PET-OMat-S (machine-learned potential) gives Sc4AgMg2In [R-3m] (remark: without LO-TO splitting) a highest zone-center phonon frequency of 254 cm⁻¹.
TM gives Sb2S3 [R-3c] (at 1.5 GPa) an onset of strong absorption (10 per μm) of 1.817 eV, a reflectance at 589 nm of 42.21 %, a refractive index at 589 nm of 4.498, an extinction coefficient at 589 nm of 0.952, a refractive index at 193 nm of 1.444 and an extinction coefficient at 193 nm of 1.688. As measured, Sb2S3 (amorphous) at ambient pressure has a refractive index of 2.943 (at 800 nm, ellipsometry).
LDA predicts that orthorhombic SbNO₂Cl₆ [Cmmm] (remark: doubtful) has a hole mass (harmonic mean over directions) of 1.641 m_e.
PBEsol gives Cs3InF6 [I4/mmm] (remark: doubtful: two programs disagree under PBEsol) a refractive index at 193 nm of 1.848.
revTPSS gives trigonal sodium chromium disulfide [P-3m1] (lattice fixed to that of NaRhS₂) a largest spin moment on one atom of 2.968 μB. When unstrained NaCrS2 (R-3m) is measured, the ordered moment is 2.48 μB (for Cr, powder neutron diffraction).
r²SCAN gives Hg2Mg5S4Se3 [R3m] a mean electron effective mass of 0.19 electron masses.
r²SCAN gives orthorhombic ordered YAs₀.₂₅P₀.₅Sb₀.₂₅ [Cmmm] a density of states within about 0.4 eV of the Fermi level of 0.093 states/eV per atom.
PET-OMat-S (machine-learned potential) gives cubic TaRhCoZn [F-43m] ((110) biaxial strain, ε = +3.6%) an energy relative to the unstrained cell of 29.89 meV/atom and a mean in-plane stress, positive in tension of 8.546 GPa.
vdW-DF2 predicts that 1T-WS2 [P-3m1] has a calculated band gap of 0.0 eV. When WS2 (P63/mmc) is measured, the band gap is 1.35 eV (indirect).
AM05 gives hexagonal Pd₆Ge₂Si [P-62m] a density of states within about 0.2 eV of the Fermi level of 0.250 states/eV per atom.
WC gives hexagonal Y₃PdNiCuAl₃ [P-6] a density of states within about 0.2 eV of the Fermi level of 0.751 states/eV per atom.
PBE0 gives Ba2BiTaO6 [Pmm2] a calculated band gap of 3.6 eV. As measured, Ba2BiTaO6 (R-3) has a band gap of 3.2 eV (film, 40 nm, optical absorption).